Computed values

crystal  symmetry  system  theory  remark  result  experiment
Ag3Sb  P-6m2  +2% biaxial strain in the (0001) plane  GGA-PBEsol  -  a 3.128 angstrom; unit-cell parameter c 9.242 angstrom; crystal density 9.446 g cm⁻³; mean nearest-neighbour distance 2.879 angstrom; minimum distance from Ag to its nearest neighbors 2.825 angstrom; distance from Ag to its farthest first-shell neighbor 3.128 angstrom  unstrained Ag3Sb (dyscrasite, Pmm2): density = 9.74 g/cm³
monoclinic MgSn3O4  #8  +1.2% uniaxial strain along [001]  PBE+D3(BJ)  doubtful  a 5.174 angstrom  -
rhombohedral ScInN2  #166  +1.6% biaxial strain in the (0001) plane  GGA-PBEsol  -  a 3.300 angstrom; unit-cell parameter c 15.41 angstrom; crystal density 6.435 g cm⁻³; mean nearest-neighbour distance 2.279 angstrom; minimum distance from In to its nearest neighbors 2.337 angstrom; distance from In to its farthest first-shell neighbor 2.337 angstrom  -
cubic FeCoPd2  #225  -  GGA-PBEsol  -  a 5.946 angstrom; crystal density 10.35 g cm⁻³; mean nearest-neighbour distance 2.575 angstrom  -
modified spinel Mg2SiO4  -  +0.5% uniaxial strain along [001]  GGA-PBEsol  -  a 5.706 angstrom; lattice constant b 11.45 angstrom; unit-cell parameter c 8.303 angstrom; crystal density 3.447 g cm⁻³; mean nearest-neighbour distance 1.788 angstrom; minimum distance from Mg to its nearest neighbors 2.018 angstrom  Mg2SiO4 (Imma): a = 5.692, b = 11.46, c = 8.253 Å (single crystal, single-crystal X-ray diffraction, on the paper's own axes); unstrained Mg2SiO4 (wadsleyite, Imma): density = 3.474 g/cm³
tetragonal ErGdAg2Bi  #136  -  PBE+U  -  a 7.802 angstrom; unit-cell parameter c 8.316 angstrom  -
In6PAs3Sb2  P3m1  -  GGA-PBE  -  a 4.440 angstrom; unit-cell parameter c 21.80 angstrom; crystal density 5.301 g cm⁻³; mean nearest-neighbour distance 2.689 angstrom; minimum distance from As to its nearest neighbors 2.675 angstrom; distance from As to its farthest first-shell neighbor 2.702 angstrom  -
In2PSb  R3m  -2% biaxial strain in the (0001) plane  GGA-PBE  -  a 4.361 angstrom; unit-cell parameter c 22.16 angstrom; crystal density 5.220 g cm⁻³; mean nearest-neighbour distance 2.640 angstrom; minimum distance from Sb to its nearest neighbors 2.772 angstrom; distance from Sb to its farthest first-shell neighbor 2.862 angstrom  -
tetragonal Cu15Al4  #123  -  r²SCAN  -  a 3.623 angstrom; unit-cell parameter c 17.81 angstrom; crystal density 7.536 g cm⁻³; mean nearest-neighbour distance 2.521 angstrom; minimum distance from Cu to its nearest neighbors 2.412 angstrom; distance from Cu to its farthest first-shell neighbor 2.583 angstrom  -
fluorite-type CoSi2  Fm-3m  +0.5% uniaxial strain along [111]  GGA-PBEsol  -  a 5.317 angstrom; crystal density 5.087 g cm⁻³; mean nearest-neighbour distance 2.301 angstrom; minimum distance from Co to its nearest neighbors 2.301 angstrom; distance from Co to its farthest first-shell neighbor 2.306 angstrom; mean transverse strain ε_trans -0.139 %  unstrained CoSi2 (cubic, Fm-3m): density = 4.9 g/cm³ (298 K); unstrained CoSi2 (fluorite type, Fm-3m): a = 5.376 Å
tetragonal K2SbNbO6  #123  at 15 GPa  GGA-PBEsol  -  a 3.892 angstrom; unit-cell parameter c 7.752 angstrom; crystal density 5.499 g cm⁻³; mean nearest-neighbour distance 2.102 angstrom; minimum distance from O to its nearest neighbors 1.937 angstrom; distance from O to its farthest first-shell neighbor 1.946 angstrom  -
orthorhombic SnSi  #51  -  GGA-PBE  -  a 4.211 angstrom; lattice constant b 4.295 angstrom; unit-cell parameter c 6.124 angstrom; crystal density 4.401 g cm⁻³; mean nearest-neighbour distance 2.542 angstrom  -
monoclinic Ge6TeSe5  #8  +2.4% uniaxial strain along [001]  GGA-PBEsol  -  a 6.855 angstrom; lattice constant b 11.88 angstrom; unit-cell parameter c 7.021 angstrom; crystal density 5.886 g cm⁻³; mean nearest-neighbour distance 2.666 angstrom; minimum distance from Te to its nearest neighbors 2.814 angstrom  -
InS  P63/mmc  started as P63/mmc  PBE+D3(BJ)  -  a 3.869 angstrom; unit-cell parameter c 16.12 angstrom; crystal density 4.668 g cm⁻³; mean nearest-neighbour distance 2.528 angstrom; shortest interatomic distance involving In 2.528 angstrom  InS (orthorhombic, Pnnm): density = 5.2 g/cm³ (298 K)
LaYAl2O6  P4/mmm  at 20 GPa  GGA-PBEsol  -  a 3.628 angstrom; unit-cell parameter c 7.249 angstrom; crystal density 6.575 g cm⁻³; mean nearest-neighbour distance 1.954 angstrom  -
tetragonal MgZnF4  #113  -1% biaxial strain in the (001) plane  GGA-PBE  -  a 4.699 angstrom; unit-cell parameter c 6.321 angstrom; crystal density 3.942 g cm⁻³; mean nearest-neighbour distance 2.016 angstrom; minimum distance from Mg to its nearest neighbors 2.005 angstrom; distance from Mg to its farthest first-shell neighbor 2.024 angstrom  -